formula, symmetry, system, functional, calculated band gap Eg [eV], expt.
rhombohedral RbZn2BO3Cl2, "R32, no. 155", -, HSE06 hybrid DFT, 5.54, optical gap = 6.26 eV (UV absorption)
tetragonal Cu5AgSi, "P4/mmm, no. 123", lattice fixed to that of Pd5AgSi, HSE06 hybrid DFT, 0.00, -
triclinic In2GaAsPSb, "P1, no. 1", -, DFT-LDA, 0.00, -
orthorhombic YHfB4, "Immm, no. 71", -, DFT (PBEsol), 0.00, -
trigonal MgCd2Zn3Te6, "P3m1, no. 156", -, B3LYP, 1.84, -
orthorhombic SrPbHf2O6, "Imm2, no. 44", -, RS-DDH+SOC, 4.65, -
cubic HfNiCuIn, "F-43m, no. 216", ε_biax = -2% in the (001) plane, HSE06 hybrid DFT, 0.00, -
rhombohedral MgCd3Zn3S7, "R3m, no. 160", -, DFT (PBEsol), 1.42, -
orthorhombic Mg3ZnO4, "Pmmm, no. 47", under uniaxial strain of -3% in the [010] direction, TASK, 4.89, -
tetragonal MgTi2Cr, "P4/mmm, no. 123", lattice fixed to that of MgTi2Mo, HSE06 hybrid DFT, 0.00, -
AlB2N3, P3m1, -, rSCAN, 3.67, -
orthorhombic Sc2ZnAl, "Cmmm, no. 65", -, HSE06 hybrid DFT, 0.00, -
monoclinic SrCaYAgSe4, "P2/m, no. 10", ε_biax = -0.8% in the (001) plane, AM05, 0.86, -
CsN3, R-3m, -, HSEsol, 5.03, -
trigonal B3AlP2Sb2, "P3m1, no. 156", -, HSE06 hybrid DFT, 0.63, -
SiSSe, I212121, -, r2SCAN meta-GGA, 2.95, -
hexagonal CsBr, "P63/mmc, no. 194", initial structure: P63/mmc, SCAN+rVV10, 4.51, CsBr (Pm-3m): band gap = 7.18 eV
rhombohedral InGa2B2As5, "R3m, no. 160", P = 6 GPa, HISS+SOC, 0.56, -
rhombohedral Hf2PdAl3, "R-3m, no. 166", -, DFT (PBEsol), 0.00, -
Zr2SeS, Imma, -, optB88-vdW, 0.00, -
tetragonal Na2RaSiS4, "I-42m, no. 121", -, r2SCAN meta-GGA, 3.44, -
tetragonal YLuV2O8, "I-4m2, no. 119", -, r2SCAN meta-GGA, 3.33, -
rhombohedral TiZr4, "R-3m, no. 166", -, HSE06 hybrid DFT, 0.00, -
tetragonal RbMgAgTe2, "I-4m2, no. 119", -, LC-ωPBE, 6.84, -